DFT results

Formula  Space group  System  Functional  Remark  Result  experimental value
YO$_2$  Fm-3m  -  PBEsol  -  reflectance at 589 nm 61.63 %; refractive index at 589 nm 0.428; extinction coefficient at 589 nm 1.557; refractive index at 193 nm 2.281; extinction coefficient at 193 nm 0.141  -
rock-salt yttrium nitride  -  -  MACE-MPA-0+D3(BJ) (machine-learned potential)  -  volume 14.5 Å³ per atom  volume 14.65 Å³/atom (diffraction)
AuSb2  Fm-3m  -  r²SCAN+D4  without LO-TO splitting  top optical phonon 99 cm⁻¹  -
Cs$_2$KMoBr$_6$  Fm-3m  -  optPBE-vdW  -  hole mass (harmonic mean over directions) 2.825 m_e; shear modulus (Hill average) 8.65 GPa; Young's modulus (Hill average) 22.33 GPa; elastic constant C11 41.74 GPa; elastic constant C12 5.77 GPa; elastic constant C44 5.05 GPa  -
TiTaCo3Cu  R3m  -  RPA@PBEsol  doubtful: it includes the strain energy of another functional's geometry  energy of formation -0.12 eV per atom  -
Cd$_2$Hg$_3$S$_2$Te$_3$  Imm2  -  HSE06  -  density of states within about 0.2 eV of the Fermi level 0.245 states/eV per atom  -
ScVCu$_4$Ga$_2$  P4/mmm  -  PBEsol  not the ground state  density 7.340 g/cm³; mean distance to the nearest neighbour 2.597 Å; lattice constant a 4.056 Å; lattice constant c 6.732 Å; mean distance from the V site to its 14 nearest neighbours 2.854 Å  -
Sr$_3$Sc$_2$O$_6$  I4/mmm  shear strain of +2.25% between the [100] and [001] directions  PBEsol  -  hole mass (harmonic mean over directions) 1.257 m_e; energy relative to the unstrained cell 1.120 meV/atom; shear stress 1.079 GPa  -